Simulation summary

Within DFT-PBEsol, GaP is found to have a V/N of 20.1 Å³ per atom. Measurements on GaP (F-43m) find a volume of 20.24 Å³/atom (diffraction).
InPS<sub>3</sub> (space group C2/m) (in the AgPS<sub>3</sub> lattice) was studied in mBJ, where its hole conductivity effective mass (directional harmonic mean) equals 1.084 mₑ.
Ca<sub>2</sub>TiSiO<sub>6</sub> (space group P4/mmm) (uniaxial strain ∥ [110]: +1%) was studied in LAK, where its hole conductivity effective mass (directional harmonic mean) equals 1.148 mₑ, its E<sub>strain</sub> equals 1.035 meV atom⁻¹ and its applied uniaxial stress (σ > 0 for tension) equals 3.357 GPa.
Hf3Ta3C4Ge2 (space group P3m1) was studied in DFT (LDA), where its V/N equals 16.5 Å³ per atom.
Ni<sub>2</sub>RuCuAl<sub>2</sub> (space group P-4m2) (at 20 GPa) was studied in PW91, where its average DOS within approximately ±0.2 eV of the Fermi level equals 0.734 states/eV per atom.
Cu<sub>2</sub>NiO<sub>4</sub> (space group Imma) ((001) in-plane biaxial strain of -0.5%) was studied in DFT-PBE, where its cell parameter a equals 5.633 Å, its b equals 5.697 Å, its unit-cell edge length c equals 8.847 Å, its crystallographic density D<sub>x</sub> equals 5.845 g/cm^3, its average nearest-neighbour interatomic distance equals 1.928 Å and its shortest O–neighbor distance in the first coordination shell equals 1.914 Å.
HfNb<sub>2</sub>TiO<sub>8</sub> (space group Cmm2) was studied in DFT-PBEsol (remark: doubtful), where its spin polarization around the Fermi energy equals 37.99 %.
Within PET-MAD-S 1.6 (machine-learned potential), Mg<sub>10</sub>Al<sub>3</sub>Tl (space group Cm) is found to have a lowest zone-center optical phonon frequency (negative if imaginary) of 59.47 cm-1.
Within DFT-PBE, gamma-Si3N4 (space group Fd-3m) is found to have a V/N of 8.5 Å³ per atom. In the lab, Si3N4 (P63/m) shows a volume of 10.42 Å³/atom (diffraction).
Within DFT (LDA), ScVTe<sub>4</sub> (space group P-6m2) is found to have a magnetization M of 0.14 μB per atom.
Within MACE-MPA-0 (machine-learned potential), CdZnAl<sub>4</sub>O<sub>8</sub> (space group F-43m) (remark: without LO-TO splitting) is found to have a highest Γ-point phonon frequency of 787 cm-1.
Within MACE-MPA-0 (machine-learned potential), PdCoSi<sub>2</sub> (space group P2<sub>1</sub>/m) is found to have a lowest zone-center optical phonon frequency (negative if imaginary) of 110.2 cm-1.
Y<sub>2</sub>InGaO<sub>6</sub> (space group P-6m2) was studied in SCAN, where its average electron effective mass equals 0.40 mₑ.
BaSrHfTiO<sub>6</sub> (space group F-43m) was studied in DFT-PBEsol, where its cell parameter a equals 8.079 Å, its crystallographic density D<sub>x</sub> equals 6.894 g/cm^3, its average nearest-neighbour interatomic distance equals 2.155 Å, its shortest Sr–neighbor distance in the first coordination shell equals 2.857 Å and its distance from Sr to its farthest first-shell neighbor equals 2.857 Å.
Within DFT-PBE, Y<sub>3</sub>Ni<sub>6</sub>Si<sub>2</sub> (space group Im-3m) (uniaxial strain ∥ [111]: -1.2%) is found to have a V/N of 15.3 Å³ per atom.
Within GW (G₀W₀@PBE), Ga4TeSe2S (space group P3m1) is found to have a computed energy gap of 1.38 eV.
CoSe (space group P63/mmc) (on the lattice of CrSe) was studied in DFT-PBE, where its average DOS within approximately ±0.2 eV of the Fermi level equals 0.969 states/eV per atom, its mean Fermi velocity ⟨v<sub>F</sub>⟩ equals 2.633 10⁵ m/s, its spin polarization around the Fermi energy equals -17.20 % and its largest local magnetic moment (spin contribution) equals 1.527 μ_B.
Within MACE-MPA-0 (machine-learned potential), Ca2NbSnO6 (space group I4/m) is found to have a V/N of 13.0 Å³ per atom.
Pd3In2PCl (space group R3m) (at 2.5 GPa) was studied in DFT-PBEsol, where its average DOS within approximately ±0.2 eV of the Fermi level equals 0.352 states/eV per atom.
Within DFT-PBEsol, Li5BiO (space group F-43m) (at 8 GPa) is found to have a computed min. direct gap of 0.820 eV.
PbSnC2 (space group P-4m2) was studied in optB88-vdW, where its V/N equals 17.7 Å³ per atom.
Within GW (G₀W₀@PBE), AlTaO4 (space group Cmmm) (+5.4% shear strain between [100] and [001]) is found to have a computed min. direct gap of 3.520 eV.
Within AM05+U, CuAlTi2O6 (space group R3) (-2.25% biaxial strain in the (0001) plane) (remark: doubtful) is found to have an average electron effective mass of 3.51 mₑ.
Within DFT-PBE, Fe<sub>2</sub>CoPd<sub>2</sub>Ni (space group Amm2) (uniaxial strain ∥ [010]: +1.5%) is found to have a distance from Fe to its farthest first-shell neighbor of 2.698 Å and an average Poisson strain of -0.572 %.
Within DFT-PBEsol, Y3Al5N8 (space group Cm) is found to have an avg. NN distance at the Y site (4 neighbors) of 2.201 Å.
Within DFT-PBEsol, KCrO2 (space group C2/m) (-1% biaxial strain in the (100) plane) is found to have a distance from O to its farthest first-shell neighbor of 2.021 Å and an out-of-plane strain ε<sub>⊥</sub> for the (100) orientation of 0.855 %.
Fe<sub>2</sub>Co<sub>7</sub>Ni (space group P3m1) (+4.5% biaxial strain parallel to (0001), zero out-of-plane strain) was studied in DFT-PBE, where its computed energy gap equals 0.00 eV.
Within DFT-PBEsol, Sr<sub>2</sub>AlBiO<sub>6</sub> (space group P4/mmm) is found to have a bulk elastic modulus of 139 GPa.
Within CHGNet 0.3.0 (machine-learned potential), Ta<sub>2</sub>O<sub>5</sub> (space group I4/mmm) is found to have a V/N of 19.2 Å³ per atom. Measurements on Ta2O5 (Pmmm) find a volume of 12.73 Å³/atom (diffraction).
Within DFT-PBE, tetragonal BaO<sub>2</sub> ((110) in-plane biaxial strain of -2%) is found to have an E<sub>strain</sub> of 6.499 meV atom⁻¹ and a mean biaxial stress (tension positive) of -3.015 GPa.
Ta<sub>2</sub>GeSi<sub>3</sub> (space group Amm2) (in the W<sub>2</sub>GeSi<sub>3</sub> lattice) was studied in DFT-PBEsol, where its computed energy gap equals 0.00 eV. When unstrained TaGe0.5Si1.5 (alloy) is measured, the band gap is 0 eV (metallic, no gap).
HfZr<sub>2</sub>TiO<sub>8</sub> (space group Cm) was studied in DFT-r2SCAN, where its cell parameter a equals 11.12 Å, its b equals 3.956 Å, its unit-cell edge length c equals 7.886 Å, its crystallographic density D<sub>x</sub> equals 5.497 g/cm^3, its average nearest-neighbour interatomic distance equals 2.008 Å and its β (conventional cell) equals 110.8 degrees.